Ti3Cu in Pm-3n | BEEF-vdW | calculated energy band gap: 0.00 eV
IBr in Cmcm | r2SCAN+D3(BJ) | calculated energy band gap: 1.64 eV
AuPS₂ in Cm, +2.4% uniaxial strain along [001] | DD-RSH-CAM+SOC | calculated energy band gap: 0.88 eV
PtS in P4₂/mmc, -3% biaxial strain in the (100) plane | r2SCAN+SOC | calculated energy band gap: 0.64 eV [observed: unstrained PtS (P42/mmc): band gap 0.64 eV (thermal gap)]
Cd₄Zn₂Se₂Te₃S in P1 | HSE06 hybrid DFT | calculated energy band gap: 1.62 eV
Ba₂Tl₂O₅ in Ima2 | vdW-DF2 | calculated energy band gap: 0.00 eV
In3Sn in Pm-3m | r2SCAN meta-GGA | calculated energy band gap: 0.00 eV [observed: In3Sn (I4/mmm): band gap 0 eV (a metal, no gap)]
CoPt₈ in I4/mmm, +0.75% biaxial strain in the (001) plane | r2SCAN meta-GGA | calculated energy band gap: 0.00 eV
Cu₃Sn in I4/mmm, on the lattice of Cu3Ge | r2SCAN meta-GGA | calculated energy band gap: 0.00 eV [observed: unstrained Cu3Sn (Cmcm): band gap 0 eV (metallic, no gap)]
V3Ta2NbC6 in P4mm | HSE12 | calculated energy band gap: 0.00 eV
CoAl₂ in I4/mmm | r2SCAN meta-GGA | calculated energy band gap: 0.00 eV
Te₂P₂S in R3̄m, on the lattice of Te2As2S | HSE06+D3 | calculated energy band gap: 0.56 eV
V₄SnB₂Se in P6̄m2 | DFT (PBEsol) | calculated energy band gap: 0.00 eV
TaP₂ in P1̄ | LAK | calculated energy band gap: 0.00 eV
BaRh₂Mg₃ in P6/mmm | HSE06 hybrid DFT | calculated energy band gap: 0.00 eV
BaSrMg in F4̄3m | HSE06 hybrid DFT | calculated energy band gap: 0.00 eV